Computed values

Q: What does r2SCAN+rVV10 give for TiSiOF₆ (P1̄)?
A: The theoretical density is 2.90 g/cm^3, the signed distance to the hull of all other phases (positive above) is 16 meV/atom and the atomisation energy per atom is 5.47 eV/atom.

Task: estimate the r2SCAN+U result for MnLa₂BaO₆ (C2/m).
Answer: theoretical density 5.78 g/cm^3 and signed distance to the hull of all other phases (positive above) 158 meV/atom

Q: What does a search for other structures (r2SCAN+U, from learned potentials' guesses) give for MnCeCl₆ (P4₂nm)?
A: The energy of the lowest competing structure found in a search relative to this crystal is -9 meV/atom.

Q: What does r2SCAN meta-GGA give for Au₅Ti₃Sr (C2/m)?
A: The ΔEf is -0.49 eV/atom.

Task: estimate the r2SCAN meta-GGA result for CoFe₃B₃ (Pnma) (remark: the magnetic order is undecided).
Answer: maximum on-site magnetic moment 2.41 Bohr magnetons, μ0M 1.38 T, absolute DOS spin polarization at EF 32 % and energy advantage of parallel spin alignment over the best alternative arrangement 1 meV per magnetic atom

Task: estimate the AFQMC on cohesion (with the RPA's size correction) result for AlBeAsTe (P3m1).
Answer: E_coh (AFQMC) 3.66 eV/atom and proportion of the cohesion energy arising from correlation effects 38 %

Task: estimate the r2SCAN meta-GGA result for Ga₅Si (P1̄).
Answer: ΔEf 0.03 eV/atom

Q: What does r2SCAN+rVV10 give for GeS₃ (Pnma)?
A: The magnetic moment is 0.00 μ_B/atom.

Task: estimate the HSE06 hybrid DFT result for Mo₂ThAcRa₄O₁₂ (Cc) (remark: the magnetic order is undecided).
Answer: magnetic moment 0.00 μ_B/atom

Q: What does r2SCAN+rVV10 give for Sn₂CaAs₂ (R3̄m)?
A: The cell volume per atom is 25.9 A^3/atom.

Q: What does r2SCAN meta-GGA give for L10 NiFe (P4/mmm)?
A: The modulus of elasticity in shear is 83 GPa and the tensile modulus is 219 GPa.

Q: What does r2SCAN meta-GGA give for U4Co4GaAl (P4/m)?
A: The magnetic moment is 0.62 μ_B/atom.

Task: estimate the r2SCAN meta-GGA result for Lu₂B₄O₉ (P1̄).
Answer: ΔEf -3.04 eV/atom

Task: estimate the r2SCAN+rVV10 result for GeNbSbO5 (P21/c).
Answer: magnetic moment 0.00 μ_B/atom

Q: What does r2SCAN meta-GGA give for Bi₂SrSe₄ (P2₁/m) (treated as non-magnetic)?
A: The theoretical density is 6.15 g/cm^3 and the atomisation energy per atom is 3.33 eV/atom.

Task: estimate the r2SCAN meta-GGA result for Mn₂MoB₄ (Immm).
Answer: bulk modulus B0 260 GPa

Task: estimate the HSEsol result for Be₄Ge₅Sb₆Se (F4̄3m).
Answer: ΔEf -0.10 eV/atom

Q: What does r2SCAN meta-GGA give for YZrIrO6 (Pca21)?
A: The cell volume per atom is 12.0 A^3/atom.

Q: What does r2SCAN+rVV10 give for FeLiSeS (Pna2₁)?
A: The maximum on-site magnetic moment is 3.43 Bohr magnetons, the μ0M is 0.00 T and the energy advantage of parallel spin alignment over the best alternative arrangement is -470 meV per magnetic atom.

Task: estimate the r2SCAN meta-GGA result for the (210) surface of Bi2Ti2O7 (Fd-3m) (remark: perhaps lowered by a distortion).
Answer: E_surf 0.65 J m-2

Q: What does r2SCAN+rVV10 give for Ca₆Si₂N (Fm3̄m)?
A: The cell volume per atom is 24.3 A^3/atom.

Q: What does r2SCAN meta-GGA give for TiSc₂Si (P4₂/n)?
A: The theoretical density is 3.51 g/cm^3, the atomisation energy per atom is 4.77 eV/atom and the DOS at the Fermi level is 0.882 per eV per atom.

Task: estimate the r2SCAN+rVV10 result for Sn₂ZrO₆ (P2₁/c).
Answer: calculated energy gap 2.04 eV

Q: What does r2SCAN+U give for Nb₂MnNa₂O₅ (R3m)?
A: The modulus of elasticity in shear is 73 GPa and the tensile modulus is 189 GPa.

Task: estimate the r2SCAN meta-GGA result for a (011)-oriented chromium disilicide surface (Fddd) (treated as non-magnetic).
Answer: E_surf 2.16 J m-2

Task: estimate the r2SCAN meta-GGA result for Hf₃O₄H₄ (Pmmn).
Answer: cell volume per atom 9.0 A^3/atom

Task: estimate the r2SCAN+U result for a (101̄4)-oriented rhombohedral bismuth iron oxide surface (R3c).
Answer: E_surf 1.02 J m-2

Task: estimate the r2SCAN meta-GGA result for Ca3Zr4As3 (P21/m).
Answer: ΔEf -0.66 eV/atom

Q: What does r2SCAN meta-GGA give for cubic dicalcium germanide?
A: The cell volume per atom is 30.7 A^3/atom.
In the lab, Ca2Ge (P63mc) shows a volume of 31.39 Å³/atom (diffraction).

Q: What does r2SCAN+rVV10 give for Sc₃BiTe₆ (P4/mmm)?
A: The ΔEf is -0.87 eV/atom.

Q: What does r2SCAN+U give for Cu2FeRh3O7 (P63/mmc) (remark: the magnetic order is undecided)?
A: The maximum on-site magnetic moment is 3.65 Bohr magnetons and the μ0M is 0.00 T.

Q: What does r2SCAN meta-GGA give for Mn₄BaN₃ (P4/mmm)?
A: The maximum on-site magnetic moment is 3.26 Bohr magnetons, the μ0M is 0.00 T, the absolute DOS spin polarization at EF is 0.00 % and the energy advantage of parallel spin alignment over the best alternative arrangement is -451 meV per magnetic atom.